Calculations on CdAl4As4Se (R3m) with r²SCAN yield a calculated bandgap of 1.94 eV.
Calculations on the Ni_Ir defect in TiIrCuAl (F-43m) (1 out of 8) with PET-OMat-S (machine-learned potential) yield a ΔE_sub of 0.80 eV.
With r²SCAN+D3(BJ), we obtain for Mo substituting for In in YInO3 (P63cm) (1 in 6) a calculated largest energy gap near the Fermi level of 1.534 eV and a calculated gap between the highest occupied and lowest unoccupied levels of 0.280 eV. As measured, undoped YInO3 (P63cm) has a band gap of 3.8 eV (powder, diffuse reflectance edge).
With HISS, we obtain for a sheet of VMn3Te8 (R-3m) (1 layer) a calculated bandgap of 0.00 eV.
Calculations on VMoTaO6 (P-421m) with WC (remark: doubtful: it includes the strain energy of another functional's geometry) yield a ΔH_f of -2.55 eV per atom.
With sX-LDA, we obtain for a B2PSb(11-20) slab (R3m) (d_slab = 5.2 Å) a calculated bandgap of 0.00 eV.
With EAM (force field), we obtain for the (110) surface of MgZrPdCu (F-43m) (6.8 Å film) a surface energy σ of 1.36 J/m2.
With WC, we obtain for BaSrPd2P2 (P-3m1) an electronic DOS in a window of about ±0.2 eV centered on the Fermi energy of 0.672 states/eV per atom.
Calculations on Y2BiTe (R-3m) with MACE-MPA-0 (machine-learned potential) yield an elastic stiffness c44 of 43.92 GPa, a Hill-averaged Poisson ratio of 0.279, a longitudinal sound velocity v_l (polycrystalline) of 3.617 km s⁻¹, a transverse acoustic velocity v_T in polycrystalline form of 2.002 km s⁻¹ and a Debye temperature derived from elastic moduli of 212.2 K.
With r²SCAN+rVV10, we obtain for Lu2Zr2O7 (C2/m) (remark: doubtful: it includes the strain energy of another functional's geometry) a ΔH_f of -3.72 eV per atom.
Calculations on a (110) film of SrTl (about 8 Å thick, with Li for the outermost Sr) with GGA-PBEsol yield a mean nearest-neighbour distance of 3.172 angstrom, a z_max − z_min of the atomic positions of 5.266 angstrom and a nearest-neighbour distance from a substitution site to the rest of the slab of 3.032 angstrom.
With HSE, we obtain for a neutral N vacancy in Zr6NO (P-31c) (32-atom cell) an electronic DOS in a window of about ±0.4 eV centered on the Fermi energy of 0.438 states/eV per atom.
Calculations on the Sb_Se defect (site 4 of 8) in WTiMo2Se8 (Cm) (1 out of 16) with r²SCAN+D3(BJ) yield an electronic DOS in a window of about ±0.4 eV centered on the Fermi energy of 0.314 states/eV per atom.
Calculations on Cu3AgAl4O8 (R-3m) with GGA-PBEsol yield a direction-averaged optical dielectric constant of 5.812 and a mean long-wavelength refractive index of 2.411.
With GGA-PBEsol, we obtain for the Ge_In defect in AgInHfS4 (Imma) (1 out of 4) a ΔE_sub of 0.95 eV.
Calculations on Ca4AlGa3O10 (C2) with N12 (remark: doubtful) yield a hole conductivity effective mass (directional harmonic mean) of 1.384 m0.
With HSE, we obtain for Y5Sc4Rh4 (I4/m) (remark: doubtful: it includes the strain energy of another functional's geometry) a ΔH_f of -0.72 eV per atom.
With GGA-PBEsol, we obtain for Mg2Cd4Te3Se3 (P1) an electron effective mass of 0.10 m0.
Calculations on Hf4ZnAlN2 (P-6m2) with GGA-PBEsol yield an electronic DOS in a window of about ±0.4 eV centered on the Fermi energy of 0.321 states/eV per atom.
With r²SCAN+rVV10, we obtain for the Hg_Li defect in LiYW2O8 (P2/c) (1 out of 4) a net magnetic moment of the simulation cell (spin only) of 1 Bohr magnetons and a largest local magnetic moment (spin contribution) of 0.188 Bohr magnetons.
Calculations on a Fe5CoNi4(110) slab (P4/mmm) (d_slab = 5.2 Å) with HSE yield a magnetization M of 2.11 Bohr magnetons per atom.
With HSE, we obtain for a LaRhGa(100) slab (P4/nmm) (d_slab = 4.3 Å) an electronic DOS in a window of about ±0.2 eV centered on the Fermi energy of 0.837 states/eV per atom.
With r²SCAN+rVV10, we obtain for Sc5CoZn4 (P4/mmm) an electronic DOS in a window of about ±0.4 eV centered on the Fermi energy of 0.665 states/eV per atom, a spin polarisation in the vicinity of the Fermi level of 4.46 % and a largest local magnetic moment (spin contribution) of 1.410 Bohr magnetons.
Calculations on the Fe_Co defect (next to 11 Co and 1 Si) in Co8Si (I4/mmm) (1 out of 24) with GGA-PBEsol yield a ΔE_sub of 0.02 eV.
Calculations on the Br_O defect in alpha-AgGaO2 (with 12.5% bromine) with HSE yield a calculated largest energy gap near the Fermi level of 1.291 eV and a calculated gap between the highest occupied and lowest unoccupied levels of 0.000 eV. Experimentally, undoped AgGaO2 (3-layer polytype, R-3m) has a band gap of 2.5 eV (powder, diffuse reflectance).
With PET-OMat-S (machine-learned potential), we obtain for Pt4Pd3Sb (I4/mmm) an elastic stiffness c44 of 51.29 GPa, a Hill-averaged Poisson ratio of 0.418, a longitudinal sound velocity v_l (polycrystalline) of 3.792 km s⁻¹, a transverse acoustic velocity v_T in polycrystalline form of 1.424 km s⁻¹ and a Debye temperature derived from elastic moduli of 190.6 K.
With HISS, we obtain for ZrTa3C4 (I4/mmm) an electronic DOS in a window of about ±0.4 eV centered on the Fermi energy of 0.231 states/eV per atom.
With vdW-DF-cx, we obtain for the C_Ge defect in ilmenite-type MgGeO3 (1 out of 8) (remark: doubtful: it includes the strain energy of another functional's geometry) a ΔE_sub of 3.38 eV.
Calculations on an AgCu(100) slab (P4/nmm) (d_slab = 7.1 Å) with r²SCAN+SOC (remark: doubtful: it includes the strain energy of another functional's geometry) yield a surface energy σ of 1.36 J/m2.
Calculations on a Ti2Zn5Si(100) slab (Pbam) (d_slab = 10.9 Å) with rev-vdW-DF2 (remark: doubtful: it includes the strain energy of another functional's geometry) yield a surface energy σ of 2.01 J/m2.
With HSE03, we obtain for a ThPtIn(10-10) slab (P-62m) (d_slab = 19.5 Å) (remark: doubtful: it includes the strain energy of another functional's geometry) a surface energy σ of 1.50 J/m2.
With GGA-PBEsol, we obtain for the (11-20) surface of InGa3N2As2 (P3m1) (3.6 Å film) a mean nearest-neighbour distance of 2.072 angstrom, a film thickness measured between the outermost atomic centers of 3.018 angstrom and a min. internuclear distance of 1.837 angstrom.